Calculated properties

Crystal  Space group  Case  lab value  Theory  Computed bandgap energy [eV]
(100)-oriented layered perovskite LiLaTiO₄ surface  -  slab thickness = 9.4 Å  -  HSE06+D3(BJ)-ATM  3.8
SnGe4Se2Te3  Cm  (010) surface, 6.2 Å film  -  HSE06@PBE  0.8
In₃P₂Sb  I4̄m2, No. 119  -  -  HSE06+D3(BJ)  0.8
(001)-oriented B1 cesium chloride surface  -  slab thickness = 10.3 Å  bulk CsCl (Pm-3m): band gap 8.2 eV  HSE06  5.8
anhydrite (CaSO4)  Cmcm  (100) surface, 10.5 Å film  -  PBE0@PBE  8.2
(110)-oriented fluorite-type PtIn₂ surface  -  slab thickness = 11.3 Å  -  PBEsol  0.0
(100)-oriented AgCoGaO₃ surface  Pmn2₁, No. 31  slab thickness = 4.0 Å  -  PBE  0.0
antimony selenide  -  sheet  -  HSE06+D3(BJ)  1.0
Ga2Al3PSb4  R3m  (11-20) surface, 4.2 Å film  -  PBEsol  1.4
(112̄0)-oriented ordered HgS₀.₅Se₀.₅ surface  P3m1, No. 156  slab thickness = 6.4 Å  -  PBE+D3(BJ)  1.3
(112̄0)-oriented hexagonal yttrium disilicide surface  -  slab thickness = 6.1 Å  bulk YSi2 (phase not stated): band gap 0 eV (metallic, no gap)  WC  0.0
InGaS₃  R32, No. 155  -  InGaS3 (P61): band gap 2.73 eV (imaging spectroscopic ellipsometry)  PBEsol  0.4